Lu2HgS4 in P2/c, no. 13
functional: r²SCAN+rVV10
net magnetic moment: 0.00 μB per atom

ordoñezite (ZnSb2O6)
functional: DFT-HSE06
calculated least direct gap: 2.84 eV
experiment: band gap = 3.38 eV (tri-rutile, single crystal, optical absorption)

Si: silicon with 1 Al and 1 F added, in charge state +1, structure 38318f
functional: PBEsol
energy from the start: -0.49 eV

Sr2LuTaO6 in C2/m, no. 12, (110) face, against: SiC
functional: band alignment (HSE06, as a correction to r²SCAN)
barrier for electrons from cubic SiC by HSE06: 3.87 eV
barrier for holes from cubic SiC by HSE06: -0.69 eV
limiting barrier from cubic SiC by HSE06: -0.69 eV

α-ZrNI in Pmmn
functional: DFT-HSE06
calculated band gap: 2.19 eV

Zr(HPO3)2 in P-3
functional: r²SCAN+rVV10
formation energy: -2.33 eV per atom

HfO2 with an O vacancy on a threefold site next to Nb and Sr (Δμ(O) = −2 eV)
functional: DFT-HSE06
correlation energy U: 0.714 eV
binding energy: 2.06 eV

SrAl2S4 in I-42d, no. 122
functional: DFT-r2SCAN
density: 2.70 g/cm³
energy above competing phases: 93 meV/atom
cohesive energy: 4.58 eV/atom

Lu3SbSe6 in Fdd2, no. 43
functional: r²SCAN+rVV10
net magnetic moment: 0.00 μB per atom

Ba4BeZnP4 in I222, no. 23
functional: r²SCAN+rVV10
net magnetic moment: 0.00 μB per atom

Y2Co2Ga in Immm, no. 71
functional: DFT-r2SCAN
formation energy: -0.32 eV per atom

Sr2CaTeO6 in P2_1/c, no. 14
functional: DFT-r2SCAN
hole self-trapping energy: 0.75 eV
depth of the self-trapped hole's level: 2.19 eV